DFT results

DFT-HSE06 predicts that a film with its surfaces parallel to the (110) planes of BiRu2Sc (ca. 9 Å thick, outermost ruthenium exchanged for osmium) has a work function of 4.09 eV.
DFT-PBEsol predicts that Sc3CoZn2 (P4/mmm) has a degree of spin polarisation around EF of 2.34 %, an arithmetic mean of the Voigt and Reuss shear moduli of 48.48 GPa, a VRH Young's modulus of 124.1 GPa, a stiffness matrix element C11 of 152.3 GPa, a stiffness matrix element C12 of 59.56 GPa and a stiffness matrix element C13 of 74.91 GPa.
DFT-PBEsol predicts that a tin substitutional on indium (site 7 of 8) in As3In8P4Sb (Cm, monoclinic) (substitution level 1/16) has a substitutional energy of 0.77 eV.
HSE06+D3(BJ) predicts that a rhodium substitutional on tellurium in InSiTe3 (P-31m, trigonal) (substitution level 1/18) (remark: doubtful: it includes the strain energy of another functional's geometry) has a substitutional energy of 1.53 eV.
DFT-HSE06 gives a neutral ruthenium vacancy defect (next to 4 Pt and 8 Ru) in Pt3Ru5 (Cmm2, orthorhombic) (Ru-rich limit, 32-atom supercell) (remark: doubtful: it includes the strain energy of another functional's geometry) a defect formation enthalpy ΔHf of 1.55 eV.
DFT-PBEsol gives B3InP4 (P-4m2, tetragonal) a N(E) within ~0.4 eV of EF of 0.134 states/eV per atom.
DFT-r2SCAN gives a (001)-oriented Al2OZr3 surface (P4_132, cubic) (7.3-Å-thick slab) an average nearest-neighbour interatomic distance of 2.337 Å, a distance between the top and bottom atomic planes of the slab of 6.451 Å and a separation of the closest pair of atoms of 2.062 Å.
DFT-HSE06 gives the (110) surface of AuAg8 (I4/mmm) (6.1 Å film) (remark: doubtful) a work function of 4.10 eV.
r2SCAN+rVV10 gives Ba2Li2S5Zr (C2/m, monoclinic) a harmonic average of the effective mass of holes over crystal directions of 0.648 m0.
DFT-HSE06 gives a (010)-oriented BRh2 surface (Pnma, orthorhombic) (7.5-Å-thick slab) a work function of 4.76 eV.
DFT-PBEsol gives a neutral Ca-on-Ge antisite in CaGeO3 (C2/c) (40-atom cell) (remark: doubtful: two programs disagree under PBEsol) a total magnetic moment per cell of 0.000 μB.
TM predicts that a (10-10)-oriented KRhTe2 surface (P-3m1, trigonal) (17.7-Å-thick slab) has an electron affinity of 3.63 eV.
DFT-r2SCAN gives Ca substituting for La in La3HfSb5 (P63/mcm) (1 in 12) a length of lattice vector a of 9.640 Å, a length of lattice vector c of 6.416 Å, a mean dopant–neighbour distance over the 9 closest atoms of 3.386 Å and a per-atom volume change ΔV/V0 of -0.366 %.
DFT-HSE06 predicts that a boron substitutional on phosphorus in CePPd (P6_3/mmc, hexagonal) (substitution level 1/8) has a N(E) within ~0.4 eV of EF of 0.180 states/eV per atom, a degree of spin polarisation around EF of 9.24 %, a total magnetic moment per cell of 7.033 μB and a largest local spin magnetic moment μ_spin of 0.970 μB.
DFT-r2SCAN predicts that a (001) slab of zirconium disulfide (ZrS2) (Fd-3m, cubic) (10.3-Å-thick slab) has a surface formation energy of 0.55 J/m^2.
WC gives AlC2Nb4Zn (P-6m2, hexagonal) a N(E) within ~0.4 eV of EF of 0.445 states/eV per atom.
BEEF-vdW gives the (100) surface of Mg7Sn (I4/mmm) (11.2 Å film) (remark: doubtful: it includes the strain energy of another functional's geometry) a surface formation energy of 0.75 J/m^2.
DFT-r2SCAN gives Ga6SSe2Y6 (C2/m, monoclinic) a N(E) within ~0.4 eV of EF of 0.218 states/eV per atom and a mixing energy relative to Y2Ga2Se and Y2Ga2S in the R-3m structure of 3.177 meV per atom.
DFT-PBEsol predicts that a (010)-oriented BeS3Zn2 surface (Imm2, orthorhombic) (5.5-Å-thick slab) has a surface formation energy of 0.63 J/m^2.
BEEF-vdW gives a (010)-oriented Ca3Ga2Ge2 surface (Immm, orthorhombic) (11.1-Å-thick slab) a work function of 3.74 eV.
DFT-HSE06 gives Sc2Pt4AlGe (Amm2) a N(E) within ~0.4 eV of EF of 0.217 states/eV per atom.
optPBE-vdW gives SrAg4Zn (P-6m2) a V/N of 22.0 Å^3/atom.
TM predicts that a two-dimensional crystal of SnTe8TiZr2 (P2/m, monoclinic) (1-layer) has a work function of 5.13 eV.
DFT-r2SCAN predicts that the neutral hydrogen interstitial in IrMgO6Zn2 (R3, rhombohedral) (supercell size: 40 atoms, reference: pure elements) has a defect formation enthalpy ΔHf of -1.22 eV.
DFT-r2SCAN gives a (010) slab of strontium sulfite (SrSO3) (P2_1/m, monoclinic) (7.9-Å-thick slab) an electron affinity of 1.37 eV.
r2SCAN+D3(BJ) predicts that a palladium substitutional on copper (site 1 of 2) in copper selenophosphate (Cu3PSe4) (Pmn2_1, orthorhombic) (substitution level 1/12) has a calculated maximum bandgap in the neighbourhood of the Fermi energy of 0.311 eV and a calculated E_LUMO − E_HOMO of 0.000 eV. Measurements on undoped Cu3PSe4 (Pmn21) find a band gap of 1.35 eV (optical band gap).
PBEsol+SOC predicts that a neutral gallium vacancy defect in Al3Ga2Mg3Pd (P31m, trigonal) (27-atom supercell) has a N(E) within ~0.4 eV of EF of 0.373 states/eV per atom.
DFT-r2SCAN gives a neutral Ac vacancy (6-fold site) in Ac4CoCl5 (C2/m) (30-atom cell) a N(E) within ~0.4 eV of EF of 0.379 states/eV per atom.
DFT-PBEsol predicts that a (100)-oriented OSiZr3 surface (Cmcm, orthorhombic) (3.5-Å-thick slab) has a calculated band-gap energy of 0.00 eV.
r2SCAN+SOC gives C5Mo4SiW2 (P3m1, trigonal) a N(E) within ~0.4 eV of EF of 0.323 states/eV per atom.
WC predicts that Te substituting for S in Nb5S4 (I4/m) (1 in 12) (remark: doubtful: it includes the strain energy of another functional's geometry) has a substitutional energy of 1.71 eV.
DFT-PBEsol gives Cu3Ga8Ge4 (C2, monoclinic) a calculated band-gap energy of 0.00 eV.